First-principles data

gamma''-NbNi3 (space group I4/mmm) by SCAN -> calculated VBM–CBM gap 0.0 eV
TaSn4S10 (space group P-3m1) by HSE06 hybrid DFT -> calculated VBM–CBM gap 0.0 eV
Cu$_{3}$AsS$_{4}$ (space group P-43m, cubic) by HSE06 hybrid DFT -> calculated VBM–CBM gap 0.0 eV [lab value: Cu3AsS4 (Pmn21): band gap 1.24 eV]
BaIrO2 (space group Cmcm), +2% biaxial strain in the (010) plane by HSE06 hybrid DFT -> calculated VBM–CBM gap 0.0 eV
Ti2FeCu9 (space group P4/mmm), on the lattice of Ti2FeNi9 by HSE06 hybrid DFT -> calculated VBM–CBM gap 0.0 eV
In$_{3}$AuSb$_{2}$Te$_{2}$ (space group P-4m2, tetragonal) by HSE06 hybrid DFT (remark: doubtful: the run may have ended in a false, metastable or unconverged electronic or spin state) -> calculated VBM–CBM gap 0.0 eV
gallium sesquisulfide (space group R-3m, rhombohedral) by HSE06+D3(BJ) -> calculated VBM–CBM gap 1.0 eV [lab value: Ga2S3 (Cc): band gap 2.8 eV]
Pd$_{5}$NiSi$_{3}$ (space group I-4m2, tetragonal), -1.5% uniaxial strain along [100] by HSE06 hybrid DFT -> calculated VBM–CBM gap 0.0 eV
Co4CuIn3 (space group P4/mmm) by OFR2 -> calculated VBM–CBM gap 0.0 eV
C$_{22}$H$_{12}$N$_{2}$O$_{2}$S (space group P-1, triclinic) by DFT-LDA -> calculated VBM–CBM gap 0.9 eV
Zn$_{3}$CdS$_{3}$Se (space group Pmm2, orthorhombic) by revPBE0 -> calculated VBM–CBM gap 3.3 eV
ZnCdMg$_{4}$S$_{6}$ (space group P2/m, monoclinic), at 8 GPa by r2SCAN meta-GGA -> calculated VBM–CBM gap 2.1 eV